{"formula": "NpCl3", "sg": "P63/m", "xc": "hybrid DFT (HSE06)", "largest spin moment on one atom [μB]": 3.956}
{"formula": "Ba2CaSb2", "sg": "P-3m1", "xc": "hybrid DFT (HSE06)", "energy of formation [eV/atom]": -1.11}
{"formula": "Zr₂Mn", "sg": "I4/mmm, #139", "xc": "DFT (PBEsol)", "volume [Å³/atom]": 17.6}
{"formula": "MgCdB₄", "sg": "Pmma, #51", "xc": "DFT (PBEsol)", "density of states within about 0.4 eV of the Fermi level [states/eV per atom]": 0.226, "energy relative to the Pmmm order [meV/atom]": 6.433}
{"formula": "FePtPd3Ir3", "sg": "Pmm2", "case": "spins parallel", "xc": "DFT (r2SCAN)", "net moment [μB/atom]": 0.52}
{"formula": "NaZnI3", "sg": "C2/m", "xc": "vdW-DF", "mean electron mass [m_e]": 0.46}
{"formula": "PdNiCuSn", "sg": "Pmmm, #47", "case": "[001]–[010] shear strain: +1.2%", "xc": "DFT (r2SCAN)", "remark": "without LO-TO splitting", "top optical phonon [cm-1]": 226}
{"formula": "Fe₈Sn", "sg": "I4/mmm, #139", "xc": "GAM", "density of states within about 0.2 eV of the Fermi level [states/eV per atom]": 0.905, "spin polarisation near the Fermi level [%]": -62.19, "largest spin moment on one atom [μB]": 2.662}
{"formula": "C₃H₆N₂S", "sg": "P2₁/c, #14", "case": "under an applied pressure of 2 GPa", "measured": "C3H6N2S (P21/c) at ambient pressure: volume = 9.55 Å³/atom (120 K, diffraction)", "xc": "r²SCAN+D3(BJ)", "volume [Å³/atom]": 8.3}
{"formula": "Hg₄STe₃", "sg": "P4̄3m, #215", "case": "(001) in-plane biaxial strain of +1.5%, no out-of-plane cell relaxation", "xc": "GAM", "energy relative to the unstrained cell [meV/atom]": 2.566, "mean in-plane stress, positive in tension [GPa]": 0.872}
{"formula": "Au₈In", "sg": "I4/mmm, #139", "case": "uniaxially strained by -0.75% along [110]", "xc": "DFT (r2SCAN)", "mean transverse strain [%]": 0.369}
{"formula": "NbRu₃", "sg": "I4/mmm, #139", "case": "uniaxially strained by -2.4% along [001]", "xc": "hybrid DFT (HSE06)", "density of states within about 0.2 eV of the Fermi level [states/eV per atom]": 0.704, "mean Fermi velocity [10⁵ m/s]": 6.360}
{"formula": "TiSi₂O₆", "sg": "C2, #5", "case": "uniaxially strained by +2.4% along [010]", "xc": "DFT (LDA)", "calculated band gap [eV]": 4.50}
{"formula": "NaAlSnPbO₆", "sg": "R3, #146", "xc": "DFT (PBEsol)", "energy of formation [eV/atom]": -1.79}
{"formula": "Hf₂ZrS₅Se", "sg": "P3m1, #156", "xc": "PET-OMAD-S+D3(BJ) (machine-learned potential)", "remark": "without LO-TO splitting", "top optical phonon [cm-1]": 353}
{"formula": "Pb4SnS3Te2", "sg": "R3m", "xc": "PET-MAD-S 1.6 (machine-learned potential)", "remark": "doubtful: it includes the strain energy of another functional's geometry", "energy of formation [eV/atom]": -0.55}
{"formula": "Zr₃Ti₃Sn₂Si", "sg": "P6̄2m, #189", "xc": "PET-OMat-S (machine-learned potential)", "energy of formation [eV/atom]": -0.61}
{"formula": "MnP-type IrSi", "sg": "Pnma, #62", "case": "uniaxially strained by +1.5% along [010]", "xc": "OFR2", "density of states within about 0.2 eV of the Fermi level [states/eV per atom]": 0.483, "energy relative to the unstrained cell [meV/atom]": 1.004, "uniaxial stress, positive in tension [GPa]": 1.269}
{"formula": "GaAl2As3", "sg": "P3m1", "case": "+3.6% biaxial strain in the (0001) plane, other dimensions held", "xc": "DFT (PBEsol)", "calculated smallest direct gap [eV]": 0.504}
{"formula": "IrRh₆In", "sg": "P4/mmm, #123", "case": "uniaxially strained by -1.5% along [001]", "xc": "DFT (r2SCAN)", "lattice constant a [Å]": 3.877, "lattice constant c [Å]": 7.687, "density [g/cm³]": 13.29, "mean distance to the nearest neighbour [Å]": 2.684, "shortest distance from Ir to its first shell of neighbours [Å]": 2.665, "longest distance from Ir to its first shell of neighbours [Å]": 2.741}
{"formula": "KPtH₃", "sg": "P6₃/mmc, #194", "xc": "DFT (PBEsol)", "bulk modulus [GPa]": 32}
{"formula": "Nb₈Mn", "sg": "I4/mmm, #139", "xc": "DFT (PBEsol)", "bulk modulus [GPa]": 191}
{"formula": "SrCuSe₂", "sg": "Cmcm, #63", "xc": "DFT (PBEsol)", "density of states within about 0.2 eV of the Fermi level [states/eV per atom]": 0.140}
{"formula": "Ni2In-type SrF₂", "case": "under an applied pressure of 3 GPa", "measured": "SrF2 (Fm-3m) at ambient pressure: refractive index = 1.44 (nominal over transparency range)", "xc": "HSE06+BSE", "reflectance at 589 nm [%]": 5.945, "refractive index at 589 nm": 1.645, "refractive index at 193 nm": 1.913, "extinction coefficient at 193 nm": 0.000}
{"formula": "BeHg₃S₄", "sg": "P4̄3m, #215", "xc": "rSCAN", "remark": "doubtful: it includes the strain energy of another functional's geometry", "energy of formation [eV/atom]": -0.47}
{"formula": "ThPb", "sg": "I4₁/amd, #141", "xc": "PET-OMat-S (machine-learned potential)", "energy relative to the P4/mmm structure [meV/atom]": 38.15}
{"formula": "CuO", "sg": "P4₂/mmc, #131", "case": "[001]–[100] shear strain: +3%", "xc": "DFT (PBEsol)", "density of states within about 0.2 eV of the Fermi level [states/eV per atom]": 0.546, "mean Fermi velocity [10⁵ m/s]": 3.047, "energy relative to the unstrained cell [meV/atom]": 0.270, "shear stress [GPa]": 0.274}
{"formula": "Cu₈Sn", "sg": "I4/mmm, #139", "xc": "hybrid DFT (HSE06)", "density of states within about 0.2 eV of the Fermi level [states/eV per atom]": 0.218}
{"formula": "Co₂IrNi₃Ga₂", "sg": "P4̄m2, #115", "xc": "DFT (LDA)", "volume [Å³/atom]": 11.2}
{"formula": "NpSi", "sg": "P2₁/m, #11", "case": "+1.5% (100) biaxial strain", "xc": "DFT (LDA)", "density of states within about 0.4 eV of the Fermi level [states/eV per atom]": 2.401, "largest spin moment on one atom [μB]": 2.939}
{"formula": "YLuC3N6", "sg": "R3", "xc": "hybrid DFT (HSE06)", "calculated band gap [eV]": 4.90}
{"formula": "Zr₃Ir₂Cu", "sg": "Cmmm, #65", "case": "uniaxially strained by -4.5% along [001]", "xc": "MGGAC", "density of states within about 0.2 eV of the Fermi level [states/eV per atom]": 0.649}